DFT results

When cubic KCoF₃ is calculated with PBE+D3 (remark: the highest polar mode's), the zone-center transverse-optic mode frequency ωTO is 402 cm⁻¹.

When IrSe₂ (Pnma, No. 62) (on the r2SCAN structure) is calculated with DD-r2SCANH, the computed direct band gap is 0.86 eV.

When marcasite-type OsP2 (Pnnm) is calculated with optB88-vdW, the E_form is -0.5 eV atom⁻¹. Measurements on it find a formation enthalpy of -31.5 kcal/mol (298 K).

We ran MS2 on PtTe (R3̄m, No. 166) and found that its lattice constant a is 3.956 angstrom and its lattice parameter c is 19.865 angstrom. Measurements on it find a = 3.961, c = 19.815 Å (ZrCl-type rhombohedral, 200 K, hexagonal setting, single crystal x-ray diffraction).

We ran HISS on KSbSe₂ (P1̄, No. 2) (on the r2SCAN+rVV10 structure) and found that its computed direct band gap is 2.35 eV.

When half-Heusler ZrCoSb (F4̄3m, No. 216) is calculated with PBE0, the E_form is -0.7 eV atom⁻¹.

When diamond (C) is calculated with rVV10, the isotropic shear modulus is 515 GPa, the Young's modulus (isotropic average) is 1101 GPa, the ν_iso is 0.0691, the C11 is 1046 GPa, the C12 is 116 GPa and the C13 is 116 GPa. In the lab, it shows a shear modulus of 534.3 GPa (diamond, Brillouin scattering), a Young's modulus of 1143 GPa (diamond, CVD), a Poisson's ratio of 0.069 (diamond), a C11 of 1076 GPa (diamond, single crystal, 298 K, adiabatic) and a C12 of 125 GPa (diamond, 300 K).

When rutile-type MnF₂ is calculated with r2SCANh, the volume is 13 Å3/atom. As measured, MnF2 (P42/mnm) has a volume of 13.10 Å³/atom (diffraction).

When cubic Sc2O3 (Ia-3) is calculated with PBE0, the computed VBM–CBM gap is 6.5 eV. Experimentally, it has a band gap of 6.0 eV (approximate).

We ran rVV10 on Nowotny–Juza LiCdP and found that its volume is 19 Å3/atom.

We ran r2SCAN+rVV10 on grossite CaAl₄O₇ and found that its cohesion energy is 6.44 eV atom⁻¹.

When wolframite InNbO₄ is calculated with vdW-DF3-opt2, the lattice constant a is 4.864 angstrom, the unit cell dimension b is 5.821 angstrom, the lattice parameter c is 5.168 angstrom and the interaxial angle β is 91.01 degrees. Measurements on it find a = 4.843, b = 5.771, c = 5.149 Å (powder X-ray diffraction at ambient conditions, on the paper's own axes).

We ran OFR2 on demicheleite-(I) (BiSI) (Pnma) and found that its lattice constant a is 8.560 angstrom, its unit cell dimension b is 4.140 angstrom and its lattice parameter c is 10.429 angstrom. When BiSI (Pnma) is measured, a = 8.46, b = 4.14, c = 10.15 Å (diffraction, on the paper's own axes).

When pyrite FeS₂ (Pa3̄, No. 205) is calculated with r2SCANh, the bulk modulus B0 is 142 GPa. Experimentally, it has a bulk modulus of 140 GPa (pyrite, 298 K).

We ran HSE06+D3 on LiNb₃O₈ (P2₁/c, No. 14) and found that its computed VBM–CBM gap is 4.8 eV. As measured, LiNb3O8 (P21/c) has a band gap of 3.89 eV (powder, optical absorption edge).

When α-CsCl (Pm3̄m, No. 221) is calculated with PBEsol, the zone-center transverse-optic mode frequency ωTO is 92.8 cm⁻¹. Experimentally, it has a zone-centre TO phonon of 99 cm⁻¹ (infrared reflectivity oscillator fit).